Cu2GeS3 in Imm2, no. 44, NSP calculation by HSE06 -> calculated smallest direct gap 0.75 eV, density 4.40 g/cm^3; vs lab value: Cu2GeS3 (Cc): band gap = 1.65 eV (powder, 295 K, quantum-efficiency edge); Cu2GeS3 (low-temperature): density = 4.46 g/cm³
BaSSnTe in P4/nmm, no. 129 by HSE06 -> calculated smallest direct gap 0.98 eV
NaCuS in Cmcm by HSE06 -> calculated smallest direct gap 3.31 eV
BrF2K in R-3m, no. 166 by HSE06 -> calculated smallest direct gap 4.45 eV, density 2.64 g/cm^3, ΔE vs. competing phases -48 meV atom⁻¹
Bi2Cs2Pd in Cmcm, no. 63 by HSE06 -> calculated smallest direct gap 1.30 eV
Li2GeTeO6 in R3 by HSE06 -> calculated smallest direct gap 5.16 eV; vs lab value: band gap = 4.65 eV (powder, diffuse reflectance)
Br3K in Pnnm, no. 58 by HSE06 -> calculated smallest direct gap 3.35 eV
BaMgF4 in Cmc21 by HSE06 -> calculated smallest direct gap 9.45 eV; vs lab value: optical gap = 9.5 eV (absorption onset from transmission and excitation spectra)